With N12, we obtain for CaCu2P2Sr (P-3m1) (remark: doubtful: it includes the strain energy of another functional's geometry) a formation energy from the elements of -0.75 eV per atom.
As measured, VSi2 (P6422) has a formation enthalpy of -112.4 kJ/mol (powder, high-temperature calorimetry). With r²SCAN, we obtain for vanadium disilicide (Fddd) (remark: doubtful: the cell's symmetry or starting geometry may have kept it from a lower structure) a formation energy from the elements of -0.09 eV per atom.
With rVV10, we obtain for an isolated sheet of Cl2MnO2Sn2 (C2/m) (thickness 1 layer) (remark: not the ground state) a formation energy from the elements of -1.33 eV per atom.
Calculations on Au4HfSc (P4/mmm) with r2SCAN+D3(BJ) yield a formation energy from the elements of -0.78 eV per atom.
Calculations on HfAuN (R-3m) with GGA-PBEsol yield a formation energy from the elements of -1.10 eV per atom.
With SevenNet-0 (machine-learned potential), we obtain for epsilon-Al8Fe5 a formation energy from the elements of -0.34 eV per atom.
With MS-B86bl, we obtain for CNb3Sn (Cmcm) a formation energy from the elements of -0.43 eV per atom.
With r²SCAN, we obtain for Ag2In (Cmcm) a formation energy from the elements of -0.05 eV per atom.